DFT results

AgPbFeF6 (space group P-31c, No. 163) by PBE+U -> max. atomic spin moment ms 4.420 μ_B
Li2CoSnS4 (space group Fmm2, No. 42) by HSEsol -> max. atomic spin moment ms 2.478 μ_B
O3-NaCrO2 by DFT (r2SCAN) (remark: not the ground state; doubtful) -> max. atomic spin moment ms 2.465 μ_B
CsV3SbO9 (space group Pmn21) by DFT (r2SCAN) -> max. atomic spin moment ms 1.110 μ_B
Rb2V4O7 (space group P-31m, No. 162) by PBE+U -> max. atomic spin moment ms 1.940 μ_B
Li2VFeGa (space group Cmce, No. 64) by DFT-PBE -> max. atomic spin moment ms 2.000 μ_B
Rb4KFe3O6 (space group I-42d, No. 122) by DFT (r2SCAN) -> max. atomic spin moment ms 3.840 μ_B
K4BiVCl12 (space group R-3m, No. 166) by DFT (r2SCAN) -> max. atomic spin moment ms 0.758 μ_B
Ni2AlAsO6 (space group Cmcm, No. 63) by DFT (r2SCAN) -> max. atomic spin moment ms 1.690 μ_B
Sc2CoNbO6 (space group C2/m, No. 12) by DFT-PBE -> max. atomic spin moment ms 1.877 μ_B
Li4V3Zn3O12 (space group F222) by PBE+U -> max. atomic spin moment ms 0.960 μ_B
Sr3ZrTiRuO9 (space group P3m1, No. 156), -1.6% [0001] uniaxial strain by DFT-PBEsol -> max. atomic spin moment ms 1.024 μ_B, E(ε) − E(0) 2.085 meV/atom, σ_uniaxial (tensile > 0) -3.352 GPa
Ag2MnGeO4 (space group Pc, No. 7) by DFT (r2SCAN) -> max. atomic spin moment ms 4.470 μ_B
NiIn2F8 (space group P21/c, No. 14) by DFT (r2SCAN) -> max. atomic spin moment ms 1.780 μ_B
Li2CoGe2O6 (space group Fdd2, No. 43) by DFT (r2SCAN) -> max. atomic spin moment ms 2.640 μ_B
Fe4As2O9 (space group P21/c, No. 14) by DFT (r2SCAN) -> max. atomic spin moment ms 4.090 μ_B
MgFeBO4 (space group Pnma, No. 62) by DFT (r2SCAN) -> max. atomic spin moment ms 4.140 μ_B
Li2FeV3O10 (space group Pm, No. 6) by PBE+U -> max. atomic spin moment ms 4.160 μ_B
CuZn5O6 (space group P3m1) by WC -> max. atomic spin moment ms 0.018 μ_B
CrSBr (space group Pmmn, No. 59), +0.8% [001] uniaxial strain by DFT (LDA) -> max. atomic spin moment ms 2.670 μ_B, E(ε) − E(0) 0.093 meV/atom, σ_uniaxial (tensile > 0) 0.178 GPa [experiment: unstrained CrSBr (orthorhombic FeOCl-type, Pmmn): ordered moment = 3.09 μB (for Cr, 1.8 K, neutron powder diffraction)]
Na2LiVO3 (space group Pnnm) by PBE+U -> max. atomic spin moment ms 1.750 μ_B
Mn3SeO6 (space group R3, No. 146), in the Mn3TeO6 lattice by DFT-PBEsol -> max. atomic spin moment ms 4.377 μ_B
FeBO3 (space group R-3c, No. 167), in the ScBO3 lattice by HSEsol -> max. atomic spin moment ms 4.179 μ_B [experiment: unstrained FeBO3 (R-3c): ordered moment = 4.7 μB (for Fe, at 77 K)]
IrMn3F12 (space group Im-3m, No. 229) by DFT (r2SCAN) -> max. atomic spin moment ms 4.130 μ_B
CdMnTe2 (space group R3m, No. 160) by PBE0 (remark: not the ground state) -> max. atomic spin moment ms 4.526 μ_B
V3TlO7 (space group P21/m, No. 11) by PBE+U -> max. atomic spin moment ms 1.100 μ_B
FeMn2Ti2O8 (space group Cmce, No. 64) by DFT (r2SCAN) -> max. atomic spin moment ms 4.110 μ_B
LiPbCr2F9 (space group C2/c) by PBE+U -> max. atomic spin moment ms 2.910 μ_B
V3Se4S2, nanosheet, in the Sn3Se4S2 lattice by DFT-PBE -> max. atomic spin moment ms 1.524 μ_B
Mn3Pd5Sn2 (space group R-3m, No. 166) by DFT-PBE -> max. atomic spin moment ms 4.020 μ_B
Rb4AgFeF8 (space group C2/m, No. 12), -1% [010] uniaxial strain by DFT-PBEsol (remark: not the ground state) -> max. atomic spin moment ms 3.700 μ_B, E(ε) − E(0) 0.402 meV/atom, σ_uniaxial (tensile > 0) -0.683 GPa
Li2CaVF8 (space group I-4, No. 82) by PBE+U -> max. atomic spin moment ms 1.040 μ_B